First-principles data

Experiment gives unstrained AlN (phase not stated) a refractive index of 2.2 (single crystal, approximate, nearly constant over 400-600 nm). Experiment gives unstrained AlN (zinc blende, F-43m) an electronic permittivity of 4.2.
Task: estimate the PBEsol result for zinc-blende AlN (+0.75% biaxial strain in the (111) plane).
Answer: lowest optical phonon frequency at Γ (imaginary shown as negative) 637.9 cm^-1, mean high-frequency relative permittivity 4.662, static refractive index n(0) averaged over directions 2.159 and signed birefringence (n_ε − n_ω) -0.007

Q: What does WC give for NiPdCs₄Sb₄ (space group #12)?
A: The V/N is 36.6 Å^3/atom.

Task: estimate the PBE result for IrTe₂ (space group #164) (+2.25% uniaxial strain along [11-20]).
Answer: density of states within about 0.2 eV of the Fermi energy 0.582 states/eV per atom and ⟨v_F⟩ 5.744 10⁵ m/s

Q: What does r2SCAN give for Cr2WMoN4 (space group Pmm2) (-1.5% biaxial strain in the (001) plane)?
A: The density of states within about 0.2 eV of the Fermi energy is 0.456 states/eV per atom, the DOS spin polarization near E_F is 64.68 % and the highest spin magnetic moment among all atomic sites is 2.106 Bohr magnetons.

Q: What does LDA give for a sheet of Bi3SbSe6 (+2% uniaxial strain in its plane, at right angles to a shortest lattice vector)?
A: The electron affinity χ is 5.45 eV.

Task: estimate the PET-OMat-S (machine-learned potential) result for NiHfSi (space group #216).
Answer: formation energy -0.81 eV atom⁻¹

As measured, CuCr2O4 (I41/amd) has a volume of 10.13 Å³/atom (295 K, diffraction).
Task: estimate the MACE-MPA-0 (machine-learned potential) result for CuCr2O4 (space group Fd-3m).
Answer: V/N 10.6 Å^3/atom

Q: What does MS2 give for Pt₂LaGeAs (space group #25)?
A: The density of states within about 0.2 eV of the Fermi energy is 0.508 states/eV per atom.

Q: What does PBEsol give for SbGaNP (space group #6) (+1.5% uniaxial strain along [001])?
A: The unit-cell parameter a is 5.938 Å, the lattice parameter b is 3.542 Å, the c-axis length is 7.106 Å, the D_calc is 5.266 g cm⁻³, the average nearest-neighbor distance ⟨d_NN⟩ is 2.123 Å and the minimum first-shell coordination distance d_min of N is 1.862 Å.

Q: What does PBE give for PtK₂Br₄ (space group #123) (+1.6% biaxial strain in the (001) plane)?
A: The lowest optical phonon frequency at Γ (imaginary shown as negative) is 41.44 cm^-1.

Task: estimate the PBE result for a sheet of ScSbTe₂Se (remark: doubtful).
Answer: electron affinity χ 4.52 eV

Task: estimate the LDA result for AlB₃N₂As₂ (space group #25) (at 6 GPa) (remark: doubtful: the gap is so narrow that the bands may be inverted).
Answer: reciprocal of the direction-averaged inverse hole effective mass 0.341 m_e